DFT results

r²SCAN gives orthorhombic MgSn₂ZnO₄ (space group Cmmm) a density of 5.922 g/cm³, a mean distance to the nearest neighbour of 2.143 Å, a lattice constant a of 6.518 Å, a lattice constant b of 10.42 Å, a lattice constant c of 3.230 Å and a mean distance from Mg to its 6 nearest neighbours of 2.284 Å.
GGA-PBEsol gives In5GaP6 (space group P3m1) a lattice constant a of 4.106 Å and a lattice constant c of 20.14 Å.
HSE gives a neutral nitrogen-site vacancy (VN) (site 4 of 4) in trigonal Sn₃N₄ (space group P31c) (28-atom cell) (remark: doubtful) a net spin moment of the cell of 0.000 μB and a largest spin moment on one atom of 0.000 μB.
GGA-PBE gives the (010) orthorhombic SnSi₂CGe₂ surface (space group Imm2) (5.8 Å film) a surface energy of 0.91 J/m2.
MACE-MPA-0 (machine-learned potential) gives monoclinic InAlO₃ (space group Cm) a volume of 11.8 Å³/atom.
PET-OMat-S (machine-learned potential) predicts that Fe3Co2 (space group Fmmm) (remark: without LO-TO splitting) has a top optical phonon of 288 cm-1.
PBE0@PBE predicts that a neutral oxygen-site vacancy (VO) (next to 3 Al) in monoclinic GaAlO₃ (space group Cm) (30-atom cell) has a computed widest gap near the Fermi level of 3.521 eV and a computed gap between filled and empty levels of 3.521 eV. Experiment gives GaAlO3 (alloy, R-3c) a band gap of 6.45 eV (film, XPS energy-loss onset).
r²SCAN+rVV10 gives palladium replacing cobalt (PdCo) in C15 TaCo₂ (space group Fd3̄m) (1 in 16) a density of states within about 0.4 eV of the Fermi level of 1.052 states/eV per atom, a spin polarisation near the Fermi level of -2.95 %, a net spin moment of the cell of 23.88 μB and a largest spin moment on one atom of 1.571 μB.
GGA-PBEsol predicts that the (110) tetragonal NaLiCl₂ surface (space group P4/mmm) (13.4 Å film) has a mean distance to the nearest neighbour of 2.598 Å, a distance between the film's outermost nuclei of 11.04 Å and a shortest distance between two atoms of 2.437 Å.
HSE06@PBE predicts that the (001) orthorhombic KNa₂AuO₂ surface (space group Pnnm) (4.0 Å film) has a computed band gap of 2.64 eV.
GGA-PBEsol gives orthorhombic Ni₂GaSb (space group Pmn2₁) an energy of formation of -0.29 eV/atom.
DFT-LDA gives the (001) orthorhombic Ta₂NbGe₆ surface (space group C222) (6.8 Å film) (remark: doubtful: it includes the strain energy of another functional's geometry) a surface energy of 2.22 J/m2.
r²SCAN gives C38-type MnAlGe a density of states within about 0.4 eV of the Fermi level of 0.353 states/eV per atom, a spin polarisation near the Fermi level of 32.01 % and a largest spin moment on one atom of 2.592 μB. In experiments on it, the ordered moment is 1.4 μB (powder, for Mn, neutron diffraction).
rev-vdW-DF2 predicts that copper replacing silicon (CuSi) (next to 1 Ni, 5 Pt and 2 Si) in monoclinic Pt₃NiSi₄ (space group P2₁/m) (12.5% Cu) has a density of states within about 0.4 eV of the Fermi level of 0.274 states/eV per atom.
r²SCAN gives germanium replacing aluminum (GeAl) in trigonal Ga₂AlP₂As (space group P3m1) (1 in 4) a computed widest gap near the Fermi level of 1.073 eV and a computed gap between filled and empty levels of 0.000 eV.
GGA-PBEsol gives the (112̄0) trigonal Ga₂AsSb surface (space group P3m1) (4.2 Å film) a surface energy of 0.45 J/m2.
r²SCAN predicts that a neutral cadmium-site vacancy (VCd) (site 1 of 2) in orthorhombic Cd₃ZnS₂Te₂ (space group Cmm2) (32-atom cell, from the pure elements) has a defect formation energy of 2.67 eV.
GGA-PBEsol predicts that chlorine replacing oxygen (ClO) (next to 1 Al) in hexagonal In₂ScAlO₆ (space group P6̄m2) (1 in 18) has a substitution energy of 4.41 eV.
GGA-PBE predicts that the (010) orthorhombic TiAlAs surface (space group Fdd2) (6.7 Å film) has a density of states within about 0.2 eV of the Fermi level of 0.905 states/eV per atom.
PW91 gives the (111) fluorite-type SrCl₂ surface (16.0 Å film) (remark: doubtful: it includes the strain energy of another functional's geometry) a surface energy of 0.13 J/m2.
GGA-PBEsol gives a neutral hydrogen interstitial defect (Hᵢ) in trigonal ZrNb₃C₂N₂ (space group P3m1) (32-atom cell) a density of states within about 0.4 eV of the Fermi level of 0.352 states/eV per atom.
r²SCAN gives the (100) tetragonal KH₂N surface (space group P4₂/ncm) (5.0 Å film) a distance between the film's outermost nuclei of 4.915 Å and a shortest distance between two atoms of 1.026 Å.
GGA-PBE predicts that an atomically thin sheet of ZnSnI₄Br₂ has an electron affinity of 5.07 eV.
PBE+D3(BJ) gives an atomically thin sheet of monoclinic W₃S₄Se₂ (space group Cm) (1 layer) a computed band gap of 1.85 eV.
GGA-PBEsol predicts that the (010) orthorhombic PdNiSi₂ surface (space group Pmn2₁) (10.7 Å film) has a density of states within about 0.2 eV of the Fermi level of 0.336 states/eV per atom.
GGA-PBEsol predicts that the (110) monoclinic MoGeSi surface (space group C2/m) (6.0 Å film) has a computed band gap of 0.00 eV.
r²SCAN predicts that a neutral oxygen-site vacancy (VO) (site 2 of 3) in orthorhombic GeSi₃O₈ (space group Cmmm) (24-atom cell) has a mean outward shift of the defect site's first shell of neighbours of -0.029 Å and a largest shift of a host atom of 0.079 Å.
WC predicts that Bi substituting for Ti in Zn2TiO4 (space group P4322) (1 in 4) (remark: doubtful) has a computed widest gap near the Fermi level of 0.858 eV. In the lab, undoped Zn2TiO4 (cubic inverse spinel, Fd-3m) shows an optical gap of 3.56 eV (direct Tauc plot, phase assigned within multiphase powder, diffuse reflectance Tauc plot).
GGA-PBEsol gives MgHg4S5 (space group I-4m2) a bulk modulus of 59 GPa.
SCAN predicts that a neutral rubidium antisite on the cesium site (RbCs) in rhombohedral CsRbH₂ (space group R3̄m) (28-atom cell, from the pure elements) (remark: doubtful: it includes the strain energy of another functional's geometry) has a defect formation energy of 0.04 eV.
GGA-PBE gives a neutral tellurium-site vacancy (VTe) in orthorhombic PdPtSTe (space group Pmm2) (32-atom cell) a density of states within about 0.4 eV of the Fermi level of 0.319 states/eV per atom.
SevenNet-l3i5 (machine-learned potential) gives PbHfO3 (space group Pbam) an energy of formation of -2.58 eV/atom.